Simulation summary

- GeBi4Te7 in P-3m1: HSE06@PBE computed band gap 0.66 eV; vs experimental value: band gap 0.21 eV (powder, temperature dependence of resistivity in the intrinsic region)
- cubic perovskite potassium nickel trifluoride, +2.4% uniaxial deformation along [110]: mBJ computed band gap 6.39 eV; vs experimental value: unstrained KNiF3 (cubic perovskite, Pm-3m): band gap 6.2 eV (approximate value)
- Mo2 S7 Se1 W2 in Cm, +3% equibiaxial strain in (100): GGA-PBE computed band gap 0.28 eV
- AlN in P-6m2: optB88-vdW computed band gap 1.96 eV; vs experimental value: AlN (wurtzite, P63mc): band gap 6.2 eV (298 K)
- ordered NaBr0.25Cl0.75 in Pm-3m, +3% equibiaxial strain in (001): HSE06@PBE computed band gap 5.94 eV
- Hf1 N6 Ti2 Zr3 in Amm2, +3% biaxial (001) strain at constant perpendicular cell length: GGA-PBE computed band gap 0.00 eV
- ZnZrO3 (zinc zirconate) in R3c: GGA-PBE computed band gap 3.62 eV
- CuAu-ordered CuInS2 in P-4m2, -2% uniaxial strain along [100]: HSE03 computed band gap 0.96 eV; vs experimental value: unstrained CuInS2 (tetragonal, I-42d): band gap 1.5 eV (direct)
- O2-LiCoO2 in P63mc: HSE computed band gap 4.21 eV
- hexagonal diamond Si in P63/mmc, +0.8% uniaxial strain along [0001]: r²SCAN computed band gap 0.66 eV; vs experimental value: unstrained Si (4-layer polytype, P63/mmc): band gap 1.2 eV (optical transmission)
- Pb9 Si1 in R3m: GGA-PBEsol computed band gap 0.00 eV
- Mg4SeTe3 in P-4m2: PBE+D3 computed band gap 2.08 eV
- α-aluminum trifluoride in R-3c: HSE06@PBE computed band gap 10.19 eV; vs experimental value: band gap 11.0 eV (approximate value)
- Hf1 O8 Ti2 Zr1 in C222, -1.5% equibiaxial strain in (001): B3LYP computed band gap 3.99 eV
- Ca4 Ge1 N4 in P21/c, -1.5% equibiaxial strain in (010): HSE computed band gap 2.50 eV
- Cr1 N2 Ti1 in P4/mmm, using the TiMoN2 cell parameters: optB86b-vdW computed band gap 0.00 eV
- rutile SnO2 in P42/mnm, at 4 GPa: GGA-PBE computed band gap 1.25 eV; vs experimental value: SnO2 (P42/mnm) at ambient pressure: band gap 3.5 eV (approximate)
- Ca1 Li1 P1 in P-62m, +1% equibiaxial strain in (0001): GGA-PBEsol computed band gap 1.29 eV
- Rb2SnCl6 (rubidium hexachlorostannate) in Fm-3m, using the K2SnCl6 cell parameters: HSE06@PBE computed band gap 3.63 eV; vs experimental value: unstrained Rb2SnCl6 (Fm-3m): optical gap 4.42 eV (powder, diffuse reflectance)
- LiAu2Sb2 in I4/mmm, at 2 GPa: GGA-PBE computed band gap 0.00 eV
- Au2 Ge2 Te5 in P-3m1, using the Ge2Sc2Te5 cell parameters: HSEsol computed band gap 0.00 eV
- Al1 As1 In3 P3 in Amm2, pressure: 1 GPa: r²SCAN computed band gap 0.00 eV
- Be4 O7 Te1 in F-43m: DFT-LDA computed band gap 1.00 eV
- Co1 Ga5 Y1 in P4/mmm: WC computed band gap 0.00 eV; vs experimental value: band gap 0 eV (a metal, no gap)
- Bi1 Co2 Ti1 in Fm-3m, using the TiCo2Sn cell parameters: DFT-LDA computed band gap 0.00 eV
- CuIn in Pm-3m: DFT-LDA computed band gap 0.00 eV
- VOCl (vanadium(III) oxide chloride) in Pmmn: HSE computed band gap 2.41 eV; vs experimental value: band gap 2.0 eV (orthorhombic layered oxyhalide (FeOCl type), optical absorption)
- ordered Si0.5Sn0.5 in Pmm2: r²SCAN+D3(BJ)-ATM computed band gap 0.00 eV
- Ba2TiSnO6 in P4mm: GGA-PBEsol computed band gap 2.45 eV
- MgGeN2 in R3m, +0.8% biaxial strain in the (0001) plane: PBE0@PBE computed band gap 2.04 eV; vs experimental value: MgGeN2 (Pna21): band gap 4.28 eV (film, optical transmittance)
- WZ indium(III) phosphide, +0.8% uniaxial deformation along [1-100]: GW (G0W0@PBEsol) computed band gap 1.17 eV; vs experimental value: InP (P63mc): band gap 1.42 eV (nanostructure, 300 K, photoluminescence)
- Cl1 Cu1 F1 in F-43m: HSE computed band gap 0.00 eV